Simulation summary

PET-OMat-S (machine-learned potential) predicts that rhombohedral Ba2Ni2In [#166] (under 1 GPa) (remark: without LO-TO splitting) has a highest optical phonon frequency at Γ of 216 cm⁻¹.
r2SCAN meta-GGA predicts that GaAlNP [P3m1] (-1.5% uniaxial strain along [11-20]) (remark: without LO-TO splitting) has a highest optical phonon frequency at Γ of 735 cm⁻¹.
r2SCAN meta-GGA predicts that tetragonal Cs2HfBr5I [#107] (+1% axial strain in the [110] direction) (remark: without LO-TO splitting) has a highest optical phonon frequency at Γ of 196 cm⁻¹.
HSE06 hybrid DFT gives hexagonal LiPtGa [#194] (remark: without LO-TO splitting) a highest optical phonon frequency at Γ of 451 cm⁻¹.
PET-MAD-S 1.6 (machine-learned potential) gives monoclinic ordered K3AgI0.5Br1.5 [#5] (remark: without LO-TO splitting) a highest optical phonon frequency at Γ of 129 cm⁻¹.
r2SCAN meta-GGA gives orthorhombic Ta2PtPd [#65] ((001) in-plane biaxial strain of +1.5%, no out-of-plane cell relaxation) (remark: without LO-TO splitting) a highest optical phonon frequency at Γ of 185 cm⁻¹.
DFT (PBEsol) gives rhombohedral Na2PbSnCl6 [#146] (remark: without LO-TO splitting) a highest optical phonon frequency at Γ of 226 cm⁻¹.
MACE-MPA-0 (machine-learned potential) predicts that cubic ScIrNiIn [#216] (remark: without LO-TO splitting) has a highest optical phonon frequency at Γ of 204 cm⁻¹.
HSEsol gives tetragonal BaCdPt2Al [#119] (in the unit cell of BaCdPt2In) (remark: without LO-TO splitting) a highest optical phonon frequency at Γ of 198 cm⁻¹.
DFT (PBEsol) gives Cu3VS3Se [R3m] (+1.5% uniaxial strain along [11-20]) (remark: without LO-TO splitting) a highest optical phonon frequency at Γ of 444 cm⁻¹.
PET-MAD-S 1.6 (machine-learned potential) gives trigonal LaGaSi2 [#164] (in the unit cell of LaAlSi2) (remark: without LO-TO splitting) a highest optical phonon frequency at Γ of 360 cm⁻¹.
DFT (PBEsol) predicts that rhombohedral CsLi2P [#166] (remark: without LO-TO splitting) has a highest optical phonon frequency at Γ of 457 cm⁻¹.
HSE06 hybrid DFT predicts that IrCuZn4 [P4/mmm] (remark: without LO-TO splitting) has a highest optical phonon frequency at Γ of 202 cm⁻¹.
DFT (PBEsol) gives tetragonal Cu5Sn2 [#123] (remark: without LO-TO splitting) a highest optical phonon frequency at Γ of 211 cm⁻¹.
rev-vdW-DF2 predicts that monoclinic AlBN2 [#6] (+1.2% (100) biaxial strain) (remark: without LO-TO splitting) has a highest optical phonon frequency at Γ of 1394 cm⁻¹.
SevenNet-l3i5+D3(BJ) (machine-learned potential) predicts that monoclinic CdSbO2F [#11] ((100) in-plane biaxial strain of +1%, no out-of-plane cell relaxation) (remark: without LO-TO splitting) has a highest optical phonon frequency at Γ of 630 cm⁻¹.
HSE06 hybrid DFT gives triclinic Ge4RuP4 [#1] (+1.5% (001) biaxial strain) (remark: without LO-TO splitting) a highest optical phonon frequency at Γ of 421 cm⁻¹.
DFT (PBEsol) predicts that tetragonal ordered TiCd0.75Hg0.25 [#139] (remark: without LO-TO splitting) has a highest optical phonon frequency at Γ of 225 cm⁻¹.
DFT (PBEsol) predicts that tetragonal YFe2SiP [#107] (remark: without LO-TO splitting) has a highest optical phonon frequency at Γ of 434 cm⁻¹.
PET-MAD-S 1.6 (machine-learned potential) predicts that orthorhombic Mo2Al [#69] (remark: without LO-TO splitting) has a highest optical phonon frequency at Γ of 331 cm⁻¹.
rVV10 gives orthorhombic GeS [Pnma] (+0.8% uniaxial strain along [001]) (remark: without LO-TO splitting) a highest optical phonon frequency at Γ of 310 cm⁻¹.
HSE06 hybrid DFT gives trigonal ordered Cs1.5Rb0.5NaSb [#156] (remark: without LO-TO splitting) a highest optical phonon frequency at Γ of 131 cm⁻¹.
DFT (PBEsol) predicts that cubic TiMnRhGe [#216] (remark: without LO-TO splitting) has a highest optical phonon frequency at Γ of 261 cm⁻¹.
HSE06 hybrid DFT gives hcp Ag [P63/mmc] (remark: without LO-TO splitting) a highest optical phonon frequency at Γ of 162 cm⁻¹.
DFT (PBEsol) gives orthorhombic Rh2Ni2Mg3In [#69] (-3% (100) biaxial strain) (remark: without LO-TO splitting) a highest optical phonon frequency at Γ of 366 cm⁻¹.
r2SCAN meta-GGA gives h-MgO [P63/mmc] (at 2 GPa) (remark: without LO-TO splitting) a highest optical phonon frequency at Γ of 572 cm⁻¹. Measurements on MgO (rocksalt, Fm-3m) at ambient pressure find a highest zone-centre phonon of 401 cm⁻¹ (powder, IR absorption).
r2SCAN meta-GGA predicts that hexagonal Gd2O3 [#164] (under +3.38% shear between [1-100] and [0001]) (remark: without LO-TO splitting) has a highest optical phonon frequency at Γ of 483 cm⁻¹. Experiment gives unstrained Gd2O3 (Ia-3) a highest zone-centre phonon of 569 cm⁻¹ (powder, Raman).
HSE06 hybrid DFT predicts that hexagonal Pt5In [#189] (+1.6% (0001) biaxial strain) (remark: without LO-TO splitting) has a highest optical phonon frequency at Γ of 180 cm⁻¹.
Hartree-Fock predicts that AgZn2GaSe4 [I-42m] (+1.2% uniaxial strain along [110]) (remark: without LO-TO splitting) has a highest optical phonon frequency at Γ of 250 cm⁻¹.
DFT (PBEsol) gives Ce2N2Se [P-3m1] (remark: without LO-TO splitting) a highest optical phonon frequency at Γ of 460 cm⁻¹.
r2SCAN meta-GGA gives tetragonal AlHCl [#139] (remark: without LO-TO splitting) a highest optical phonon frequency at Γ of 4401 cm⁻¹.
HSE06 hybrid DFT gives orthorhombic YAl [#63] (remark: doubtful: it relaxed to a cell whose proportions differ from the given one's by over 8%; without LO-TO splitting) a highest optical phonon frequency at Γ of 323 cm⁻¹.